Calculations on PbZrO$_{2}$Se (P4/mmm, tetragonal) (at 3 GPa) with DFT-PBEsol yield an effective mass of electrons of 0.12 mₑ.

With DFT-PBEsol, we obtain for InGaP2 (Cm) (at 1.5 GPa) an effective mass of electrons of 0.09 mₑ. Measurements on InGaP2 (alloy, F-43m) find an electron mass of 0.092 m_e (film, optically detected cyclotron resonance).

Calculations on CdMgGa$_{4}$O$_{8}$ (F$\bar{4}$3m, cubic) (-2% biaxial strain in the (001) plane) with DFT-PBEsol yield an effective mass of electrons of 0.24 mₑ.

With DFT-PBEsol, we obtain for a sheet of BiI$_{3}$ (bismuth triiodide) an effective mass of electrons of 0.51 mₑ.

Calculations on Pb$_{3}$MgSnS$_{5}$ (I4mm, tetragonal) with DFT-PBEsol yield an effective mass of electrons of 0.23 mₑ.

Calculations on LiAgCO$_{3}$ (P1, triclinic) (P1 order with 67% unlike pairs) with DFT-PBEsol yield an effective mass of electrons of 0.97 mₑ.

With DFT-PBE, we obtain for Li$_{2}$BiSbO$_{6}$ (R3, rhombohedral) (on the lattice of Li2BiAsO6) an effective mass of electrons of 0.46 mₑ.

With GFN1-xTB (tight binding), we obtain for AlB$_{3}$N$_{4}$ (P3m1, trigonal) (+2% biaxial strain in the (11-20) plane) an effective mass of electrons of 1.56 mₑ.